Computed values

GFN1-xTB (tight binding) gives ordered Ge<sub>0.625</sub>Sn<sub>0.375</sub> (No. 160) (remark: without LO-TO splitting) a highest Γ-point phonon frequency of 272 cm-1. PET-OMat-S+D3(BJ) (machine-learned potential) gives CuTlI<sub>4</sub> (No. 82) (remark: without LO-TO splitting) a highest Γ-point phonon frequency of 147 cm-1. DFT (r2SCAN) gives RuRhZnSn (No. 216) (remark: without LO-TO splitting) a highest Γ-point phonon frequency of 209 cm-1. PET-OMat-S (machine-learned potential) gives MgCoB (No. 129) (remark: without LO-TO splitting) a highest Γ-point phonon frequency of 526 cm-1. DFT (r2SCAN) gives V2Os (P-3m1) (remark: without LO-TO splitting) a highest Γ-point phonon frequency of 304 cm-1. DFT (r2SCAN) gives Hg<sub>3</sub>NCl<sub>3</sub> (No. 6) (remark: without LO-TO splitting) a highest Γ-point phonon frequency of 531 cm-1. PBEsol+D3(BJ) predicts that LiSr2AsO (P4/mmm) (remark: without LO-TO splitting) has a highest Γ-point phonon frequency of 409 cm-1. DFT-PBEsol predicts that W<sub>4</sub>TiC<sub>5</sub> (No. 187) (remark: without LO-TO splitting) has a highest Γ-point phonon frequency of 740 cm-1. PET-OMAD-S (machine-learned potential) gives Cu<sub>4</sub>SnSb (No. 166) (remark: without LO-TO splitting) a highest Γ-point phonon frequency of 234 cm-1. PET-OMat-S+D3(BJ) (machine-learned potential) gives Mg<sub>2</sub>Bi<sub>3</sub>As (No. 5) (remark: doubtful: it relaxed to a cell whose proportions differ from the given one's by over 8%; without LO-TO splitting) a highest Γ-point phonon frequency of 261 cm-1. DFT (r2SCAN) gives BaCdPt2In (F222) (remark: without LO-TO splitting) a highest Γ-point phonon frequency of 143 cm-1. DFT (r2SCAN) predicts that Li4Co (I4/m) (remark: without LO-TO splitting) has a highest Γ-point phonon frequency of 380 cm-1. MACE-MPA-0 (machine-learned potential) predicts that Sr<sub>2</sub>NbO<sub>4</sub> (No. 139) (under 5 GPa) (remark: without LO-TO splitting) has a highest Γ-point phonon frequency of 616 cm-1. DFT-PBEsol gives ordered Rb<sub>1.5</sub>K<sub>0.5</sub>S (No. 115) (remark: without LO-TO splitting) a highest Γ-point phonon frequency of 181 cm-1. DFT-PBEsol gives Ru<sub>2</sub>CuAl<sub>3</sub> (No. 38) (remark: without LO-TO splitting) a highest Γ-point phonon frequency of 464 cm-1. MACE-MPA-0+D3(BJ) (machine-learned potential) predicts that PbSb<sub>2</sub>SnO<sub>6</sub> (No. 146) (remark: without LO-TO splitting) has a highest Γ-point phonon frequency of 623 cm-1. DFT-PBEsol predicts that TaNO (No. 109) (under biaxial strain of -0.75% in the (001) plane) (remark: without LO-TO splitting) has a highest Γ-point phonon frequency of 777 cm-1. In the lab, unstrained TaNO (P21/c) shows a highest zone-centre phonon of 835 cm⁻¹ (powder, Raman at ambient conditions). MACE-MPA-0 (machine-learned potential) predicts that SrCdCu<sub>4</sub>O<sub>6</sub> (No. 25) (+3.6% biaxial strain parallel to (001), zero out-of-plane strain) (remark: without LO-TO splitting) has a highest Γ-point phonon frequency of 518 cm-1. DFT-PBEsol predicts that Mg<sub>3</sub>N<sub>2</sub> (No. 167) (remark: without LO-TO splitting) has a highest Γ-point phonon frequency of 554 cm-1. DFT-PBEsol predicts that Li<sub>3</sub>Cl<sub>2</sub>At (No. 44) (under biaxial strain of -2.4% in the (001) plane) (remark: without LO-TO splitting) has a highest Γ-point phonon frequency of 391 cm-1. SevenNet-l3i5 (machine-learned potential) predicts that VNi (No. 11) (remark: without LO-TO splitting) has a highest Γ-point phonon frequency of 278 cm-1. SevenNet-0 (machine-learned potential) predicts that Ga<sub>2</sub>CO (No. 122) (remark: without LO-TO splitting) has a highest Γ-point phonon frequency of 691 cm-1. rVV10 gives BrCl (No. 63) (under biaxial strain of +0.5% in the (100) plane) (remark: doubtful: it relaxed to a cell whose proportions differ from the given one's by over 8%; without LO-TO splitting) a highest Γ-point phonon frequency of 258 cm-1. SevenNet-0 (machine-learned potential) gives Ba<sub>2</sub>Ag<sub>5</sub>LaSe<sub>5</sub>S (No. 8) (remark: without LO-TO splitting) a highest Γ-point phonon frequency of 205 cm-1. DFT-PBEsol gives LaCoBN (No. 129) (remark: without LO-TO splitting) a highest Γ-point phonon frequency of 925 cm-1. PET-MAD-S 1.6+D3(BJ) (machine-learned potential) gives Bi<sub>3</sub>InSe<sub>3</sub>Te<sub>3</sub> (No. 160) (remark: without LO-TO splitting) a highest Γ-point phonon frequency of 172 cm-1. r2SCAN+D3(BJ) predicts that RhAsSe (No. 198) (under 10 GPa) (remark: without LO-TO splitting) has a highest Γ-point phonon frequency of 309 cm-1. vdW-DF3-opt2 predicts that beta-PbO2 (P42/mnm) (remark: without LO-TO splitting) has a highest Γ-point phonon frequency of 603 cm-1. Experimentally, PbO2 (P42/mnm) has a highest zone-centre phonon of 653 cm⁻¹ (Raman). hybrid DFT (HSE06) gives NaBeAs (No. 187) (fixed NaBeP cell) (remark: without LO-TO splitting) a highest Γ-point phonon frequency of 695 cm-1. DFT-PBEsol gives InGa<sub>5</sub>P<sub>3</sub>Sb<sub>3</sub> (No. 156) (under biaxial strain of -2% in the (11-20) plane) (remark: without LO-TO splitting) a highest Γ-point phonon frequency of 361 cm-1. rVV10 gives LiGaSSe (No. 160) (remark: without LO-TO splitting) a highest Γ-point phonon frequency of 404 cm-1. PBEsol+D3(BJ) gives CH4 (I-43m) (at 1.5 GPa) (remark: without LO-TO splitting) a highest Γ-point phonon frequency of 3088 cm-1.